Calculated properties

monoclinic PrSb3S6 (P21/m, monoclinic); r2SCAN+rVV10; ΔEf -0.8 eV per atom
VMnRuOs (F-43m); r2SCAN; ΔEf -0.3 eV per atom
LiY2O3 (Immm); r2SCAN; ΔEf -3.1 eV per atom
Zn3P2 (I-42d); r2SCAN; ΔEf -0.2 eV per atom; vs expt.: Zn3P2 (P42/nmc): formation enthalpy = -160 kJ/mol (298 K, thermochemical tables)